At the GGA-PBEsol level, MnCo2CuN (space group P2/m) shows a unit-cell edge length a of 3.683 Å, a length of lattice vector b of 3.682 Å and a lattice constant c of 3.721 Å. As measured, GeAs2 (Pbam) has a = 10.16, b = 14.76, c = 3.728 Å (on the paper's own axes). At the r2SCAN+D3(BJ) level, GeAs2 (space group Pbam) shows a unit-cell edge length a of 10.28 Å, a length of lattice vector b of 14.92 Å, a lattice constant c of 3.728 Å, a crystal density of 5.171 g cm⁻³, a mean distance to the closest neighbouring atom of 2.444 Å and an average interlayer distance d of 7.459 Å. At the r²SCAN level, SnSi5C6 (space group Pmm2) shows a unit-cell edge length a of 3.153 Å, a length of lattice vector b of 9.506 Å and a lattice constant c of 4.464 Å. According to r²SCAN, HfNiAl (space group P-62m) has a unit-cell edge length a of 6.828 Å and a lattice constant c of 3.422 Å. As measured, Ti5CuSb2 (I4/mcm) has a = 10.48, c = 5.242 Å (powder, X-ray Rietveld refinement). According to r²SCAN, Ti5CuSb2 (space group I4/mcm) has a unit-cell edge length a of 10.40 Å and a lattice constant c of 5.122 Å. According to r²SCAN, Ba3Sr2In4 (space group P-3m1) has a unit-cell edge length a of 5.955 Å and a lattice constant c of 11.15 Å. At the GGA-PBEsol level, SnTe2 (space group Pa-3) shows a unit-cell edge length a of 7.473 Å, a crystal density of 5.951 g cm⁻³, a mean distance to the closest neighbouring atom of 2.906 Å and a minimum atomic pair distance r_min of 2.787 Å. Experimentally, FeWO4Cl (P4/nmm) has a = 6.677, c = 5.27 Å (diffraction). At the r2SCAN+rVV10 level, FeWO4Cl (space group P4/nmm) (remark: not the ground state) shows a unit-cell edge length a of 6.671 Å, a lattice constant c of 5.261 Å, a crystal density of 4.811 g cm⁻³, a mean distance to the closest neighbouring atom of 1.862 Å and an average interlayer distance d of 5.261 Å. According to r²SCAN, a copper-for-zinc substitution (Cu_Zn) in LiNbO3-type ZnTiO3 (1 out of 8) has a unit-cell edge length a of 5.086 Å, a lattice constant c of 13.76 Å, a mean dopant–neighbour distance over the 6 closest atoms of 2.094 Å and a volume change per atom of -0.057 %. According to r²SCAN, a two-dimensional (2D) nanosheet of Nb2CSSe has a unit-cell edge length a of 3.308 Å and a thickness d from the bottommost to the topmost atom of 5.762 Å. At the r²SCAN level, a boron-for-carbon substitution (B_C) in Si4CGe3 (space group I-42m) (1 out of 8) shows a unit-cell edge length a of 5.249 Å, a lattice constant c of 10.44 Å, a mean dopant–neighbour distance over the 4 closest atoms of 2.018 Å and a volume change per atom of 0.589 %. According to r²SCAN, TaWSi (space group Pnma) has a unit-cell edge length a of 6.760 Å, a length of lattice vector b of 3.396 Å and a lattice constant c of 8.046 Å. According to r²SCAN, Ca3Sn (space group P63/mmc) has a unit-cell edge length a of 7.165 Å, a lattice constant c of 5.607 Å, a crystal density of 3.183 g cm⁻³, a mean distance to the closest neighbouring atom of 3.442 Å and a minimum atomic pair distance r_min of 3.442 Å. At the r²SCAN level, a platinum-for-calcium substitution (Pt_Ca) (11-fold site) in Ca3SiO (space group Imma) (1 out of 18) shows a unit-cell edge length a of 6.645 Å, a length of lattice vector b of 9.477 Å, a lattice constant c of 6.634 Å, a mean dopant–neighbour distance over the 2 closest atoms of 2.428 Å and a volume change per atom of 0.681 %. At the GGA-PBEsol level, a zinc-for-thallium substitution (Zn_Tl) in PbTl2OsO6 (space group R-3) (1 out of 6) shows a unit-cell edge length a of 5.943 Å, a lattice constant c of 14.25 Å and a mean dopant–neighbour distance over the 6 closest atoms of 2.171 Å. According to r²SCAN, a carbon-for-boron substitution (C_B) in Ba3Pt7B2 (space group C2/m) (1 out of 6) has a unit-cell edge length a of 10.03 Å, a length of lattice vector b of 5.725 Å, a lattice constant c of 8.550 Å, a mean dopant–neighbour distance over the 6 closest atoms of 2.632 Å and a volume change per atom of 1.703 %. According to r²SCAN, a cobalt-for-niobium substitution (Co_Nb) in monoclinic YNbO4 (1 out of 4) has a unit-cell edge length a of 7.300 Å, a length of lattice vector b of 11.01 Å, a lattice constant c of 5.160 Å, a mean dopant–neighbour distance over the 4 closest atoms of 1.744 Å and a volume change per atom of 0.043 %. At the r²SCAN level, an indium-for-hafnium substitution (In_Hf) in ordered Hf0.5Ti0.5Te2 (space group Imma) (1 out of 4) shows a unit-cell edge length a of 7.876 Å, a length of lattice vector b of 8.204 Å, a lattice constant c of 11.41 Å, a mean dopant–neighbour distance over the 6 closest atoms of 2.971 Å and a volume change per atom of 1.332 %. According to r2SCAN+rVV10, an aluminum-for-lead substitution (Al_Pb) in PbGeI4 (space group C2/m) (doped with 16.7% aluminum) has a unit-cell edge length a of 14.22 Å, a length of lattice vector b of 4.346 Å, a lattice constant c of 7.593 Å, a mean dopant–neighbour distance over the 6 closest atoms of 2.964 Å and a volume change per atom of -1.531 %. At the r²SCAN level, Au2SnBi (space group Pmmn) shows a unit-cell edge length a of 4.402 Å, a length of lattice vector b of 5.596 Å, a lattice constant c of 7.898 Å, a crystal density of 12.32 g cm⁻³, a mean distance to the closest neighbouring atom of 2.862 Å and a minimum atomic pair distance r_min of 2.793 Å. At the r²SCAN level, a titanium-for-gallium substitution (Ti_Ga) (site 1 of 2) in InGa2Sb3 (space group Cc) (1 out of 12) shows a unit-cell edge length a of 7.705 Å, a length of lattice vector b of 13.32 Å, a lattice constant c of 7.706 Å, a mean dopant–neighbour distance over the 4 closest atoms of 2.725 Å and a volume change per atom of 0.688 %. At the r²SCAN level, Cs3Au2I (space group P4/mmm) shows a unit-cell edge length a of 4.412 Å and a lattice constant c of 13.14 Å. According to r²SCAN, TiTaAl2 (space group P4/mmm) has a unit-cell edge length a of 3.986 Å and a lattice constant c of 4.079 Å. According to r²SCAN, Cu substituting for Be in BeAg2SnSe4 (space group I-42m) (1 in 4) has a unit-cell edge length a of 5.582 Å, a lattice constant c of 12.68 Å, a mean dopant–neighbour distance over the 4 closest atoms of 2.383 Å and a volume change per atom of 0.917 %. According to r²SCAN, Ti3TaN (space group Pm-3m) has a unit-cell edge length a of 4.163 Å. According to r²SCAN, an arsenic-for-selenium substitution (As_Se) (site 4 of 8) in ordered Cd0.875Hg0.125Se (space group P3m1) (1 out of 24) has a unit-cell edge length a of 4.333 Å, a lattice constant c of 28.43 Å, a mean dopant–neighbour distance over the 4 closest atoms of 2.578 Å and a volume change per atom of -0.195 %. According to r²SCAN, a lithium-for-cobalt substitution (Li_Co) in L21 Co2FeAl (doped with 25% lithium) has a unit-cell edge length a of 5.696 Å, a mean dopant–neighbour distance over the 8 closest atoms of 2.479 Å and a volume change per atom of 2.102 %. At the GGA-PBEsol level, an indium-for-yttrium substitution (In_Y) in double perovskite Ba2YSbO6 (1 out of 4) shows a unit-cell edge length a of 8.367 Å, a mean dopant–neighbour distance over the 6 closest atoms of 2.163 Å and a volume change per atom of -1.081 %. According to r²SCAN, Ir substituting for Nb in ferroelectric LiNbO3 (space group R3c) (1 in 8) has a unit-cell edge length a of 5.124 Å, a lattice constant c of 13.81 Å, a mean dopant–neighbour distance over the 6 closest atoms of 1.965 Å and a volume change per atom of -1.043 %. According to HSE, a cadmium-for-thallium substitution (Cd_Tl) in Tl2AlF5 (space group Cmcm) (1 out of 8) has a unit-cell edge length a of 9.267 Å, a length of lattice vector b of 9.236 Å, a lattice constant c of 7.358 Å, a mean dopant–neighbour distance over the 10 closest atoms of 3.029 Å and a volume change per atom of 3.298 %. At the r²SCAN level, a carbon-for-arsenic substitution (C_As) in SC16 GaAs (space group Pa-3) (doped with 12.5% carbon) shows a unit-cell edge length a of 6.796 Å, a mean dopant–neighbour distance over the 4 closest atoms of 2.040 Å and a volume change per atom of -7.079 %. At the r²SCAN level, Se substituting for P in Ba4P2S (space group I41/amd) (1 in 8) shows a unit-cell edge length a of 9.444 Å, a lattice constant c of 13.36 Å, a mean dopant–neighbour distance over the 6 closest atoms of 3.287 Å and a volume change per atom of 0.223 %.